Simulation summary

CuBi intermetallic in P63/mmc, (10-10) slab, 7.5 Å thin film | GGA-PBEsol | surface energy: 0.54 J/m2
InGa4Al3Sb6As2 in Pm | GGA-PBE (remark: doubtful: it includes the strain energy of another functional's geometry) | E_mix (ref. InGa4Al3As8 and InGa4Al3Sb8, both Pm): 16.17 meV atom⁻¹
iridium palladium nickel silicide (Ir3Pd2Ni3Si4) in Pm | SevenNet-0 (machine-learned potential) | E_f: -0.60 eV per atom
hafnium tantalum silicide (HfTa2Si6), (001)-oriented slab, thickness ≈ 13 Å, indexed as {0001} in the underlying hexagonal cell | GGA-PBEsol (remark: doubtful) | electronic density of states near the Fermi level (within about 0.2 eV): 0.443 states/eV per atom
HfPdSi in Pnma, (001) surface, 15.0 Å film | GGA-PBE | E_vac − EF: 3.80 eV
PbSiC2 in P3m1, neutral C monovacancy (site 4 of 6), 36 atoms per supercell, pure elements as reference | MACE-MPA-0 (machine-learned potential) | defect formation energy: 2.34 eV
GeBi2Te4 in R-3m, free-standing 2D crystal, 2 monolayers | HSE03 | calculated electronic band gap: 0.89 eV; vs experimental value: bulk GeBi2Te4 (R-3m): band gap 0.2 eV
6H-ZnS in P63mc | HSE06@PBE | calculated minimum vertical band gap: 3.187 eV; vs experimental value: band gap 3.84 eV (6H)